Calculated properties

formula & symmetry & system & functional & calculated band gap [eV] & lab value \\
\hline
1:2 ordered perovskite Ba$_3$MgO$_9$Ta$_2$ & - & at the r2SCAN geometry & G0W0@PBE & 5.22 & - \\
NaLiHSiB3O8 & P21/c & - & B3LYP & 7.31 & - \\
Ge$_3$O$_{11}$Pb$_5$ & No. 143 & - & HSE06+D3 & 3.44 & band gap 3.2 eV (single crystal, approximate) \\
cotunnite-type CaH2 & Pnma & - & B3LYP & 4.75 & - \\
Cd$_3$Cs$_2$Te$_4$ & No. 72 & - & HSEsol & 2.40 & band gap 2.45 eV (single crystal, direct, undoped) \\
OTeTh & No. 129 & - & HSE06+D3 & 0.54 & optical gap 1.45 eV (at an unstated temperature, by optical absorption, on a single crystal) \\
Th2Se5 & Pbcn & - & RPBE & 0.72 & - \\
B$_2$Fe$_2$O$_5$ & No. 2 & - & optB86b-vdW & 0.22 & band gap 3.6 eV (absorption edge from diffuse reflectance) \\
O$_3$SrZr & No. 62 & at the r2SCAN geometry & DD-r2SCANH with spin-orbit coupling & 6.34 & - \\
Yb-211 (BaCuO$_5$Yb$_2$) & - & - & revPBE+D3 & 0.00 & - \\
K$_3$S$_4$Sb & No. 36 & - & r2SCAN+rVV10, corrected for spin-orbit coupling & 2.66 & - \\
Ag$_2$GeIn$_2$Se$_6$ & No. 9 & - & HSE & 1.48 & band gap 1.55 eV (300 K, optical absorption edge) \\